Simulation summary

PET-OMat-S (machine-learned potential) run on HfAlN (P4/nmm) finished: volume = 13.1 Å³ per atom
DFT-r2SCAN run on monoclinic La8Sb3As2S3 (C2/m), -1% uniaxial strain along [001] finished: volume = 30.3 Å³ per atom
DFT-PBEsol run on tetragonal ZrNi2Si2 (I4/mmm), +2% biaxial strain in the (001) plane finished: volume = 13.7 Å³ per atom; vs observed: unstrained ZrNi2Si2 (I4/mmm): volume = 13.61 Å³/atom (diffraction)
rVV10 run on monoclinic ordered TiReS3.5Te0.5 (Pm) finished: volume = 19.7 Å³ per atom
DFT-PBEsol run on trigonal Ni2In3 (P-3m1) finished: volume = 17.3 Å³ per atom; vs observed: volume = 17.65 Å³/atom (diffraction)
DFT-r2SCAN run on MgPt5P (P4/mmm) finished: volume = 15.2 Å³ per atom
DFT-r2SCAN run on orthorhombic PtSi4 (Ccce), at 7.5 GPa finished: volume = 14.6 Å³ per atom
r2SCAN+rVV10 run on trigonal Mo2CrTaN4 (P-3m1) finished: volume = 9.7 Å³ per atom
PET-OMat-S (machine-learned potential) run on BaCaCu8P4 (C2/m), +0.75% biaxial strain in the (100) plane finished: volume = 16.7 Å³ per atom
DFT-PBEsol run on orthorhombic Mn2Co3Al (Cmmm), +1% uniaxial strain along [001] finished: volume = 11.1 Å³ per atom
DFT-r2SCAN run on hexagonal Mo4GeC2P (P-6m2) finished: volume = 13.0 Å³ per atom
SG4 run on Fr2ZnCdAs2 (P-6m2), +1.5% biaxial strain in the (0001) plane finished: volume = 33.7 Å³ per atom
DFT-r2SCAN run on Na3TaF8 (C2/c), at 2 GPa finished: volume = 11.7 Å³ per atom; vs observed: Na3TaF8 (C2/c) at ambient pressure: volume = 12.28 Å³/atom (153 K, diffraction)
DFT-PBEsol run on Au3RuF7 (Imm2) finished: volume = 16.1 Å³ per atom
DFT-r2SCAN run on CaNi2AlAs (I-4m2) finished: volume = 16.3 Å³ per atom
PET-MAD-S 1.6 (machine-learned potential) run on monoclinic Nb2PdTe4 (C2/m) finished: volume = 24.2 Å³ per atom
DFT-HSE06 run on hexagonal La3Pt2CuIn3 (P-62m) finished: volume = 23.8 Å³ per atom
DFT-PBEsol run on trigonal NaSrLaBr6 (P3) finished: volume = 28.3 Å³ per atom
PET-OMat-S (machine-learned potential) run on rhombohedral Mn12Ge5 (R32) finished: volume = 12.6 Å³ per atom
EAM (force field) run on orthorhombic Co2Ni (Pnma) finished: volume = 11.8 Å³ per atom
rev-vdW-DF2 run on PTe (Cmcm) finished: volume = 24.4 Å³ per atom
DFT-PBEsol run on Nb3HfO8 (Pmmm), -1% uniaxial strain along [100] finished: volume = 11.8 Å³ per atom
DFT-PBEsol run on Mg3P2 (C2/m), -1.6% biaxial strain in the (001) plane finished: volume = 19.3 Å³ per atom; vs observed: unstrained Mg3P2 (Pn-3m): volume = 20.75 Å³/atom (diffraction)
SevenNet-l3i5 (machine-learned potential) run on trigonal CaTiSeO6 (P312) finished: volume = 12.4 Å³ per atom